Simulation summary

SrFe2As2 (Sr-122) [I4/mmm, #139] was studied in WC (remark: doubtful), where its density of states within about 0.2 eV of the Fermi level equals 0.625 states/eV per atom.

The (110) surface of ZrGeTe4 [Cmc21, #36] (slab thickness = 7.7 Å) was studied in LDA (remark: doubtful: it includes the strain energy of another functional's geometry), where its surface energy equals 0.70 J/m².

Within PBEsol, a neutral Co-on-Ge antisite in Co4GeSi3 [R3] (32-atom cell) is found to have a mean outward shift of the defect site's first shell of neighbours of -0.026 Å and a largest shift of a host atom of 0.092 Å.

Within PBEsol, the (101) surface of ordered W0.5Mo0.5Si2 [P4/mmm, #123] (slab thickness = 11.9 Å) is found to have a density of states within about 0.2 eV of the Fermi level of 0.432 states/eV per atom.

Within PBE, a N_O center (next to 2 Nb and 1 Ta) in TaNbO5 [Pmn21, #31] (1/20 substitution) is found to have a lattice constant a of 3.876 Å, a lattice constant b of 3.938 Å, a lattice constant c of 13.10 Å, a mean distance from the doped site to its 3 nearest neighbours of 2.096 Å and a change in volume per atom of 0.424 %.

Within r²SCAN, an Al_Ge center (4-fold site) in ordered Ge1.5Si1.5N4 [Imm2, #44] (1/6 substitution) is found to have a lattice constant a of 5.646 Å, a lattice constant b of 5.636 Å, a lattice constant c of 7.998 Å, a mean distance from the doped site to its 4 nearest neighbours of 1.871 Å and a change in volume per atom of 0.193 %.

A sheet of rhombohedral graphite (C) [R-3m] (5 layers) was studied in HSE06 (remark: doubtful), where its work function equals 4.34 eV. As measured, C (graphene, P63/mmc) has a work function of 4.5 eV (monolayer, UPS).

Within PET-OMat-S (machine-learned potential), a V_N[0] center (site 1 of 2) in Hf2NbN3 [Immm, #71] (30-atom supercell, referenced to the pure elements) is found to have a formation energy of 2.93 eV.

ordered Ga0.5Al0.5Bi [P3m1, #156] was studied in r²SCAN, where its density of states within about 0.4 eV of the Fermi level equals 0.044 states/eV per atom.

Within PBE, K2BiSbO6 [R3, #146] (remark: doubtful) is found to have a hole mass (harmonic mean over directions) of 5.863 m_e.

Within HSE06@PBE, a sheet of BiSbSTe2 is found to have an ionization energy of 5.52 eV.

Within r²SCAN, a Zr_Ti[0] center (site 1 of 2) in ordered Hf0.25Zr0.25Ti0.5O2 [Pm, #6] (24-atom supercell, referenced to the pure elements) (remark: doubtful: it includes the strain energy of another functional's geometry) is found to have a formation energy of -0.82 eV.

The (100) surface of Al2Ga3P5 [I-4m2] (5.8 Å film) was studied in PBE, where its surface energy equals 0.86 J/m².

Within LDA, an atomically thin sheet of CoNiAsI [P3m1, #156] (1 monolayer) is found to have a cleavage energy of 0.35 J/m².

Within PET-OMAD-S (machine-learned potential), Ti3Sn [Cmcm, #63] is found to have a volume of 17.3 Å³ per atom.

Within r²SCAN, a P_S center (next to 1 Nb and 2 Zr) in HfZrNbS6 [Cm, #8] (16.7% P substitution) is found to have a density of states within about 0.4 eV of the Fermi level of 0.133 states/eV per atom.